{"compound": "fluorite-type AuAl₂", "method": "rMS-RPBEl", "V/N [A^3/atom]": 18.3, "measured": "volume = 18.00 Å³/atom (diffraction)"}
{"compound": "Ga-III", "method": "PET-OMAD-S (machine-learned potential)", "V/N [A^3/atom]": 17.7, "measured": "Ga (Cmcm): volume = 18.63 Å³/atom (220 K, diffraction)"}
{"compound": "Zr₂SiGeTeSe", "space_group": "Pmm2", "method": "SG4", "remark": "doubtful: it relaxed to a cell whose proportions differ from the given one's by over 8%", "V/N [A^3/atom]": 19.6}
{"compound": "zinc-blende HgTe", "system": "+1% uniaxial strain along [111]", "method": "SG4", "V/N [A^3/atom]": 34.7, "measured": "unstrained HgTe (F-43m): volume = 33.85 Å³/atom (diffraction)"}
{"compound": "TaPt₂S₃Se₃", "space_group": "P3m1", "system": "-0.8% uniaxial strain along [1-100]", "method": "r2SCAN+D3(BJ)", "V/N [A^3/atom]": 20.5}
{"compound": "TaIrGe", "space_group": "P6̄m2", "method": "MACE-MPA-0 (machine-learned potential)", "V/N [A^3/atom]": 15.5}
{"compound": "Ga₄AlP₃As₂", "space_group": "R3m", "method": "DFT (PBEsol)", "V/N [A^3/atom]": 21.2}
{"compound": "ZrTiZn10", "space_group": "C2/m", "method": "r2SCAN+D3(BJ)-ATM", "V/N [A^3/atom]": 14.9}
{"compound": "TiCoZn", "space_group": "Cmcm", "method": "DFT (PBEsol)", "V/N [A^3/atom]": 13.0}
{"compound": "MgSc3Pd2", "space_group": "P4/mmm", "method": "DFT (PBEsol)", "V/N [A^3/atom]": 19.0}
{"compound": "CoNi3Ga4Ge4", "space_group": "I-42m", "system": "-2.4% uniaxial strain along [110]", "method": "r2SCAN+rVV10", "V/N [A^3/atom]": 14.0}
{"compound": "Ta₂Nb₂CN", "space_group": "P3m1", "system": "+2% biaxial strain in the (11-20) plane", "method": "DFT (PBEsol)", "V/N [A^3/atom]": 13.9}
{"compound": "r-BN", "space_group": "R3m", "system": "-1.5% biaxial strain in the (0001) plane", "method": "GFN1-xTB (tight binding)", "V/N [A^3/atom]": 9.0, "measured": "unstrained BN (F-43m): volume = 5.91 Å³/atom (diffraction)"}
{"compound": "AgGaO₂", "space_group": "I4̄2d", "method": "SCAN+rVV10", "V/N [A^3/atom]": 13.4, "measured": "AgGaO2 (Pna21): volume = 13.59 Å³/atom (293 K, diffraction)"}
{"compound": "Ba2RuRhGe2", "space_group": "P-4m2", "system": "+0.5% uniaxial strain along [100]", "method": "SCAN+rVV10", "V/N [A^3/atom]": 25.8}
{"compound": "La₂Lu₂S₄TeSe", "space_group": "C2", "method": "rev-vdW-DF2", "V/N [A^3/atom]": 30.4}
{"compound": "HgZnGe₂Bi₄", "space_group": "I4̄", "method": "HSE12s", "V/N [A^3/atom]": 33.3}
{"compound": "InAlPSb", "space_group": "Pmm2", "method": "SevenNet-l3i5+D3(BJ) (machine-learned potential)", "V/N [A^3/atom]": 27.1}
{"compound": "TaNb2Ru6Pt3", "space_group": "C2/m", "method": "HSE03", "V/N [A^3/atom]": 14.6}
{"compound": "NaMoAl2F6", "space_group": "Fm-3m", "method": "hybrid DFT (HSE06)", "V/N [A^3/atom]": 15.7}
{"compound": "Ba₂NI", "space_group": "P6₃/mmc", "system": "at 0.5 GPa", "method": "DFT (PBEsol)", "V/N [A^3/atom]": 30.2}
{"compound": "CaAuF₅", "space_group": "P1̄", "system": "+1% biaxial strain in the (001) plane", "method": "DFT (PBEsol)", "V/N [A^3/atom]": 17.7}
{"compound": "BaSrAg₄Ge₂Si₂", "space_group": "Amm2", "system": "+1.5% biaxial strain in the (001) plane", "method": "DFT (PBEsol)", "V/N [A^3/atom]": 21.2}
{"compound": "RbSrMgIn", "space_group": "F4̄3m", "method": "BEEF-vdW", "V/N [A^3/atom]": 40.7}